According to DFT-r2SCAN, yttrium scandium nitride (YSc7N8) (No. 47) has a lattice constant a of 3.213 Å, a length of lattice vector b of 4.563 Å and a lattice parameter c of 12.88 Å.
According to DFT-r2SCAN, the Ti-V-Sn compound TiVSn (No. 139) has a lattice constant a of 3.847 Å, a lattice parameter c of 14.37 Å, a volumetric mass density of 6.795 g/cm³, a nearest-neighbor distance averaged over all atoms of 2.735 Å and a minimum atomic pair distance r_min of 2.720 Å.
According to DFT-r2SCAN, a Ge-on-Si substitution (GeSi) in rubidium gold silicide (RbAu3Si) (No. 146) (sublattice concentration 1/7) has a lattice constant a of 6.822 Å, a lattice parameter c of 8.789 Å, an average nearest-neighbor distance at the 6-coordinate dopant site of 2.603 Å and a lattice volume change on a per-atom basis of 0.744 %.
According to DFT-r2SCAN, GaAl3AsSb3 (No. 38) has a lattice constant a of 4.285 Å, a length of lattice vector b of 8.560 Å and a lattice parameter c of 12.09 Å.
According to r2SCAN+D3(BJ), a P-on-Te substitution (PTe) in tetradymite (Bi2Te2S) (No. 166) (sublattice concentration 1/14) has a lattice constant a of 4.233 Å, a lattice parameter c of 30.11 Å, an average nearest-neighbor distance at the 3-coordinate dopant site of 2.696 Å and a lattice volume change on a per-atom basis of -2.169 %.
At the DFT-r2SCAN level, AgCd2GaSe4 (Cm) shows a lattice constant a of 15.43 Å, a length of lattice vector b of 4.194 Å and a lattice parameter c of 7.412 Å.
At the DFT-r2SCAN level, an Ir-on-Co substitution (IrCo) (site 2 of 3) in Ti-Co-Ni-Al compound Ti2Co3Ni4Al5 (No. 99) (Ir doping level: 8.33%) shows a lattice constant a of 2.834 Å, a lattice parameter c of 21.06 Å, an average nearest-neighbor distance at the 8-coordinate dopant site of 2.518 Å and a lattice volume change on a per-atom basis of 0.888 %.
At the DFT-r2SCAN level, Li substituting for Hf (4-fold site) in Hf3Ge2 (P4/mbm) (1 in 18) shows a lattice constant a of 7.080 Å, a lattice parameter c of 3.724 Å, an average nearest-neighbor distance at the 4-coordinate dopant site of 2.754 Å and a lattice volume change on a per-atom basis of -0.445 %.
At the DFT-r2SCAN level, barium lanthanum oxide (BaLaO) (No. 129) shows a lattice constant a of 4.208 Å and a lattice parameter c of 13.68 Å.
According to DFT-r2SCAN, Co substituting for Zn in ZnV2O4 (I41/amd) (1 in 4) (remark: not the ground state) has a lattice constant a of 5.937 Å, a lattice parameter c of 8.350 Å, an average nearest-neighbor distance at the 4-coordinate dopant site of 1.950 Å and a lattice volume change on a per-atom basis of 0.191 %.
According to DFT-r2SCAN, AuAg2In (P4/mmm) has a lattice constant a of 4.122 Å and a lattice parameter c of 4.323 Å.
According to r2SCAN+rVV10, Cu2CrSe4 (I-42m) has a lattice constant a of 5.380 Å, a lattice parameter c of 10.55 Å, a volumetric mass density of 5.386 g/cm³, a nearest-neighbor distance averaged over all atoms of 2.290 Å and an average spacing between neighboring layers of 5.273 Å.
At the DFT-r2SCAN level, In substituting for Si in CaMoSiO5 (C2/c) (1 in 4) shows a lattice constant a of 6.769 Å, a length of lattice vector b of 8.924 Å, a lattice parameter c of 7.275 Å, an average nearest-neighbor distance at the 4-coordinate dopant site of 2.012 Å and a lattice volume change on a per-atom basis of 3.417 %.
Experiment gives Zr3O (R-3c) a = 5.63, c = 15.592 Å (diffraction). At the DFT-r2SCAN level, zirconium oxide (Zr3O) (No. 167) shows a lattice constant a of 5.658 Å and a lattice parameter c of 15.58 Å.
According to DFT-PBEsol, a (001) film of Ta4Mo (about 8 Å thick ({100} on the underlying cubic axes)) has a lattice constant a of 3.233 Å, a nearest-neighbor distance averaged over all atoms of 2.745 Å and a height difference Δz between the highest and lowest atoms of 6.189 Å.
At the DFT-r2SCAN level, hafnium niobium molybdenum nitride (HfNb6MoN8) (No. 25) shows a lattice constant a of 2.973 Å, a length of lattice vector b of 5.582 Å and a lattice parameter c of 10.30 Å.